Formula & Symmetry & Method & Lattice constant a [Å] & Lattice constant c [Å] & measured \\
\hline
Ni₃TeO₆ & R3 & PBE0 & 5.103 & 13.792 & a = 5.103, c = 13.755 Å (diffraction) \\